First-principles data

wurtz-stannite GaCd2AgS4 was studied in r2SCAN+rVV10, where its volume equals 23 A^3/atom. As measured, it has a volume of 23.30 Å³/atom (293 K, diffraction).
Within HSE06+D3, orthorhombic NiCeC2 (#38) is found to have a volume of 13 A^3/atom.
monoclinic RhSi (#14) was studied in revTPSS, where its volume equals 13 A^3/atom. Experimentally, RhSi (P21/c) has a volume of 13.04 Å³/atom (diffraction).
Within r2SCANh, α-Cs3Sb2Cl9 (P321) is found to have a volume of 34 A^3/atom. When Cs3Sb2Cl9 (P321) is measured, the volume is 33.68 Å³/atom (diffraction).
Within vdW-DF3-opt2, orthorhombic NiGd (#63) is found to have a volume of 20 A^3/atom. Measurements on it find a volume of 20.66 Å³/atom (diffraction).
monoclinic B4C (#8) was studied in optB86b-vdW, where its volume equals 7 A^3/atom.
Within PBE+D3, chalcopyrite-type ZnGeP2 is found to have a volume of 20 A^3/atom. Experimentally, ZnGeP2 (I-42d) has a volume of 20.05 Å³/atom (diffraction).
vacancy-ordered double perovskite SnRb2Br6 was studied in DFT (LDA), where its volume equals 31 A^3/atom.
rock-salt NaI was studied in PET-MAD (a learned potential that was trained on r2SCAN), at its own relaxed structure and not DFT's, where its volume equals 33 A^3/atom. As measured, NaI (Fm-3m) has a volume of 33.90 Å³/atom (diffraction).
Within HSEsol, orthorhombic IrV is found to have a volume of 13 A^3/atom. When it is measured, the volume is 13.67 Å³/atom (diffraction).
orthorhombic YbCl2 (#61) was studied in DFT-PBEsol, where its volume equals 24 A^3/atom. In the lab, YbCl2 (Pbca) shows a volume of 25.61 Å³/atom (diffraction).
YCl3 (C2/m) was studied in rVV10, where its volume equals 30 A^3/atom. In experiments on it, the volume is 31.05 Å³/atom (diffraction).
monoclinic Ga2S3 (#9) was studied in DFT (LDA), where its volume equals 20 A^3/atom. In experiments on it, the volume is 21.34 Å³/atom (294 K, diffraction).
Within r2SCAN+D4, NaNO2 (Imm2) is found to have a volume of 13 A^3/atom. In experiments on NaNO2 (Imm2), the volume is 13.92 Å³/atom (diffraction).
delta-Er2S3 (P21/m) was studied in BLYP, where its volume equals 25 A^3/atom. In the lab, it shows a volume of 22.95 Å³/atom (diffraction).
orthorhombic ZrLa2S5 (#62) was studied in DFT (LDA), where its volume equals 21 A^3/atom. Experimentally, it has a volume of 21.71 Å³/atom (100 K, diffraction).